{"compound": "SrGeTeO₆", "space_group": "P-31c", "method": "HSE06", "calculated direct gap Eg^dir [eV]": 5.26, "calculated band gap with SOC [eV]": 5.15, "calculated lowest direct bandgap including spin-orbit interaction [eV]": 5.25}
{"compound": "Nb₂SbO₇F", "space_group": "Cmmm", "method": "r2SCAN", "effective electron mass in the a direction [m_0]": 0.30, "b-axis electron effective mass [m_0]": 0.34, "conduction-band effective mass along c [m_0]": 0.55}
{"compound": "RhKRb₂H₆", "space_group": "Fm-3m", "method": "HSE06", "calculated direct gap Eg^dir [eV]": 4.46, "calculated band gap with SOC [eV]": 4.30, "calculated lowest direct bandgap including spin-orbit interaction [eV]": 4.34}
{"compound": "Zr3Co8Cu", "space_group": "R3m", "method": "r2SCAN", "mean Bader basin volume V_Bader of Zr [Å^3]": 13.4, "mean Bader basin volume V_Bader of Co [Å^3]": 13.3, "mean Bader basin volume V_Bader of Cu [Å^3]": 13.7}
{"compound": "TlSb₃F₁₈", "space_group": "P-3", "system": "121Sb Mössbauer parameters", "method": "r2SCAN+rVV10", "δIS (Sb, rel. to InSb) [mm/s]": 9.66, "Sb quadrupole coupling constant [mm/s]": -2.25, "Sb-site Vzz [×10²¹ V/m²]": 5.13, "Sb-site field-gradient asymmetry parameter": 0.94}
{"compound": "Al₁₆Fe₃Sc₄", "space_group": "P4/mmm", "method": "r2SCAN", "Fe–Al nearest-neighbor distance [Å]": 2.31, "nearest-neighbour Al–Al distance [Å]": 2.63, "Sc–Al nearest-neighbor distance [Å]": 2.93}
{"compound": "NiRhZnAl", "space_group": "F-43m", "method": "r2SCAN", "L*": 77, "CIE a*": 0.00, "CIELAB b* (+ yellow, − blue)": 4, "CIELAB chroma C*": 4}
{"compound": "ZrFe₂F₈", "space_group": "C2/m", "method": "r2SCAN+U", "Fe 3d PDOS per atom integrated over occupied states": 6.1, "centroid of the occupied Fe 3d PDOS (E_VBM = 0) [eV]": -3.30, "Zr 4d PDOS per atom integrated over occupied states": 1.5, "centroid of the occupied Zr 4d PDOS (E_VBM = 0) [eV]": -6.38, "F 2p PDOS per atom integrated over occupied states": 5.6, "centroid of the occupied F 2p PDOS (E_VBM = 0) [eV]": -5.25}
{"compound": "C₇H₇ClN₂", "space_group": "Cc", "method": "r2SCAN+rVV10", "effective electron mass at 9° to the c direction [m_0]": 1.1, "CB effective mass me* at 9° from the a* direction [m_0]": 3.2, "b-axis electron effective mass [m_0]": 17}
{"compound": "Y2Rh5B4", "space_group": "Fmmm", "method": "r2SCAN", "L*": 78, "CIE a*": -2, "CIELAB b* (+ yellow, − blue)": 9, "CIELAB chroma C*": 10}
{"compound": "C₂H₄F₂O₆Pb₂S₂", "space_group": "C2/c", "method": "r2SCAN+rVV10", "elastic stiffness constant C11 [GPa]": 85.9, "elastic stiffness constant C12 [GPa]": 46.1, "elastic stiffness constant C13 [GPa]": 54.6, "elastic stiffness constant C22 [GPa]": 63.5, "elastic stiffness constant C23 [GPa]": 29.4, "elastic stiffness constant C33 [GPa]": 66.5}
{"compound": "Sc₆CuBr₁₀", "space_group": "P-1", "method": "r2SCAN+rVV10", "Cu-site Vzz [×10²¹ V/m²]": 0.44, "Cu-site field-gradient asymmetry parameter": 0.76, "absolute value of the nuclear quadrupole coupling constant of copper [MHz]": 2.33, "frequency of the uppermost Cu NQR line [MHz]": 1.27}
{"compound": "PuNaO₃", "space_group": "Pnma", "method": "r2SCAN", "effective density of states in the valence band at room temperature [cm⁻³]": 5.8e+19, "E(VB) − E(VB−1) in the spin channel of the valence-band maximum [eV]": 0.06, "splitting between the highest spin-up and highest spin-down valence states [eV]": 1.31}
{"compound": "AmFe₂CaO₆", "space_group": "P2₁", "method": "r2SCAN+U", "Fe 3d PDOS per atom integrated over occupied states": 5.7, "centroid of the occupied Fe 3d PDOS (E_VBM = 0) [eV]": -5.58, "Am 6d PDOS per atom integrated over occupied states": 1.3, "centroid of the occupied Am 6d PDOS (E_VBM = 0) [eV]": -3.62, "Am 5f PDOS per atom integrated over occupied states": 5.9, "centroid of the occupied Am 5f PDOS (E_VBM = 0) [eV]": -1.09}
{"compound": "VMnMgS₄", "space_group": "Imm2", "method": "HSE06", "calculated band gap in one spin channel [eV]": 2.42}
{"compound": "Pt₂CaSi₄", "space_group": "Pnma", "method": "r2SCAN", "E_form [eV atom⁻¹]": -0.62}
{"compound": "Zr5InSn3", "space_group": "P63/mcm", "method": "r2SCAN", "atomic volume [Å³/atom]": 22.2}
{"compound": "Ta₃GeN", "space_group": "Cmcm", "method": "r2SCAN", "elastic stiffness constant C44 [GPa]": 73.4, "elastic stiffness constant C55 [GPa]": 128, "elastic stiffness constant C66 [GPa]": 150}
{"compound": "C₁₀H₁₀O₃", "space_group": "P-1", "method": "r2SCAN+rVV10", "atomic volume [Å³/atom]": 8.8, "experimental value": "volume 9.52 Å³/atom (100 K, diffraction)"}
{"compound": "Cd₃PI₂Cl", "space_group": "Pm", "method": "r2SCAN+rVV10", "ΔE_hull [meV atom⁻¹]": 44, "cohesive energy [eV atom⁻¹]": 2.30, "D_calc [g/cm³]": 4.68, "formation enthalpy with spin-orbit coupling [eV atom⁻¹]": -0.616}
{"compound": "Zn₅PtLa₂", "space_group": "Cmcm", "method": "r2SCAN", "L*": 82, "CIE a*": 1, "CIELAB b* (+ yellow, − blue)": 8, "CIELAB chroma C*": 8}
{"compound": "MoYSr₂O₆ double perovskite", "method": "r2SCAN+U shifted to the HSE06 gap", "calculated optical absorption onset relative to Eg [eV]": 0.58, "lowest photon energy with direct absorption coefficient α_dir ≥ 10 μm⁻¹ [eV]": 1.92, "589 nm absorption coefficient due to k-conserving transitions [per μm]": 10, "maximum theoretical PV efficiency for a 0.5-micrometer-thick absorber (direct absorption only) [%]": 11.0}
{"compound": "YRbFr₂Cl₆", "space_group": "Fm-3m", "method": "r2SCAN+rVV10", "ΔE_hull [meV atom⁻¹]": 20, "D_calc [g/cm³]": 3.80, "formation enthalpy with spin-orbit coupling [eV atom⁻¹]": -2.503}
{"compound": "ordered CaIn₀.₅Al₀.₅", "space_group": "Amm2", "method": "r2SCAN", "In–Al nearest-neighbor distance [Å]": 2.87, "Ca–Al nearest-neighbor distance [Å]": 3.25, "Ca–In nearest-neighbor distance [Å]": 3.26}
{"compound": "Bi₂GaZr₃Hf₃", "space_group": "P-62m", "method": "r2SCAN", "Bi-site Vzz [×10²¹ V/m²]": 8.02, "Bi-site field-gradient asymmetry parameter": 0.00, "absolute value of the nuclear quadrupole coupling constant of bismuth [MHz]": 81.8, "frequency of the uppermost Bi NQR line [MHz]": 13.6}
{"compound": "Ir₂NiTa", "space_group": "P4/mmm", "method": "r2SCAN", "absorptive part of the interband relative permittivity at 0.5 eV": 24, "absorptive part of the interband relative permittivity at 0.75 eV": 29, "absorptive part of the interband relative permittivity at 1 eV": 26, "absorptive part of the interband relative permittivity at 1.25 eV": 28, "absorptive part of the interband relative permittivity at 1.5 eV": 31, "absorptive part of the interband relative permittivity at 2 eV": 37}
{"compound": "TaNb4V", "space_group": "P-3m1", "method": "r2SCAN", "modulus of the Ta atomic spin moment with SO coupling [Bohr magnetons]": 0.18, "modulus of the V atomic spin moment with SO coupling [Bohr magnetons]": 1.68, "total spin magnetic moment with spin-orbit coupling [μB per formula unit]": 1.68}
{"compound": "SrInB₂O₆", "space_group": "R-3", "method": "r2SCAN", "logarithmic volume derivative of the magnetic moment": 0.13, "bulk modulus of elasticity [GPa]": 95.2}
{"compound": "barium tellurate (BaTeO₄)", "space_group": "I4₁/a", "method": "r2SCAN", "elastic stiffness constant C11 [GPa]": 101, "elastic stiffness constant C12 [GPa]": 59.4, "elastic stiffness constant C13 [GPa]": 42.1, "elastic stiffness constant C33 [GPa]": 83.0, "elastic stiffness constant C44 [GPa]": 27.4, "elastic stiffness constant C66 [GPa]": 38.3}
{"compound": "Mn₂TaZr", "space_group": "P4/mmm", "method": "r2SCAN", "Ta–Mn nearest-neighbor distance [Å]": 2.64, "Zr–Mn nearest-neighbor distance [Å]": 2.75}
{"compound": "FeCu3Al6", "space_group": "P3m1", "method": "r2SCAN", "partial DOS of Fe 3d states at EF per eV and Fe atom": 0.94, "partial DOS of Cu 3d states at EF per eV and Cu atom": 0.048, "partial DOS of Al 3p states at EF per eV and Al atom": 0.17}
{"compound": "SnGaCl₃", "space_group": "R-3", "method": "r2SCAN+rVV10", "mean Bader basin volume V_Bader of Ga [Å^3]": 24.0, "mean Bader basin volume V_Bader of Sn [Å^3]": 26.1, "mean Bader basin volume V_Bader of Cl [Å^3]": 29.9}